Computed values

indium aluminum nitride InAl5N6 in Cm, Ga atom occupying an Al lattice site (site 4 of 5), 1 in 10 / DFT (PBEsol) / computed largest eigenvalue gap in the neighborhood of the Fermi level 2.371 eV / computed energy gap between occupied and unoccupied states 2.371 eV
Si3Ge5 in P-43m / DFT (PBEsol) / computed largest eigenvalue gap in the neighborhood of the Fermi level 0.299 eV / computed energy gap between occupied and unoccupied states 0.299 eV
cadmium sulfide CdS in R3m, neutral S vacancy, under -0.75% of biaxial strain in the (111) plane, 32-atom cell / PBE0@PBE / computed largest eigenvalue gap in the neighborhood of the Fermi level 3.525 eV / computed energy gap between occupied and unoccupied states 3.525 eV; vs lab value: undoped CdS (P63mc): band gap = 2.42 eV
Cs2SnI6 in Fm-3m / DFT (PBEsol) / computed largest eigenvalue gap in the neighborhood of the Fermi level 1.917 eV / computed energy gap between occupied and unoccupied states 0.000 eV
K3Li3PAs in R3m / DFT (PBEsol) / computed largest eigenvalue gap in the neighborhood of the Fermi level 1.080 eV / computed energy gap between occupied and unoccupied states 1.080 eV
indium aluminum arsenide In5AlAs6 in P3m1 / PBEsol0 / computed largest eigenvalue gap in the neighborhood of the Fermi level 1.223 eV / computed energy gap between occupied and unoccupied states 1.223 eV
K2ClBr in R-3m, Se atom occupying a Cl lattice site, 1 in 7 / LAK / computed largest eigenvalue gap in the neighborhood of the Fermi level 2.702 eV / computed energy gap between occupied and unoccupied states 1.242 eV
WSeTe, neutral Se vacancy in a sheet, 36-atom cell / DFT (PBE) / computed largest eigenvalue gap in the neighborhood of the Fermi level 1.171 eV / computed energy gap between occupied and unoccupied states 1.171 eV
PbAs2Se2Te2 in R-3m, neutral As vacancy, 28-atom cell / rVV10 / computed largest eigenvalue gap in the neighborhood of the Fermi level 0.473 eV / computed energy gap between occupied and unoccupied states 0.000 eV
BiSbSTe2, 2D sheet / hybrid DFT (HSE06) / computed largest eigenvalue gap in the neighborhood of the Fermi level 1.187 eV / computed energy gap between occupied and unoccupied states 1.187 eV
cadmium aluminum sulfide CdAl2S4 in I4_1/amd, In atom occupying an Al lattice site, 1 in 8 / DFT-LDA / computed largest eigenvalue gap in the neighborhood of the Fermi level 2.018 eV / computed energy gap between occupied and unoccupied states 2.018 eV; vs lab value: undoped CdAl2S4 (tetragonal, I-4): band gap = 4.2 eV (approximate)
Ga5PAs4 in Cm, Si atom occupying an As lattice site (site 1 of 4), 1 in 20 / DFT (PBEsol) / computed largest eigenvalue gap in the neighborhood of the Fermi level 0.703 eV / computed energy gap between occupied and unoccupied states 0.000 eV; vs lab value: undoped Ga5PAs4 (alloy, F-43m): band gap = 1.62 eV (300 K)
Ga3AlAs3Sb in Amm2, Cd substituting for Al, 1 in 4 / DFT (r2SCAN) / computed largest eigenvalue gap in the neighborhood of the Fermi level 0.607 eV / computed energy gap between occupied and unoccupied states 0.000 eV
SnGeSeTe in R3m, P substituting for Te, 1 in 7 / DFT (r2SCAN) / computed largest eigenvalue gap in the neighborhood of the Fermi level 0.266 eV / computed energy gap between occupied and unoccupied states 0.000 eV
ZrSiC2 in P3m1, N substituting for C (site 2 of 6), 1 in 24 / hybrid DFT (HSE06) / computed largest eigenvalue gap in the neighborhood of the Fermi level 1.242 eV / computed energy gap between occupied and unoccupied states 0.000 eV / maximum local spin moment 0.058 Bohr magnetons
SnSiS2Se2 in C2 / DFT (r2SCAN) / computed largest eigenvalue gap in the neighborhood of the Fermi level 2.008 eV / computed energy gap between occupied and unoccupied states 2.008 eV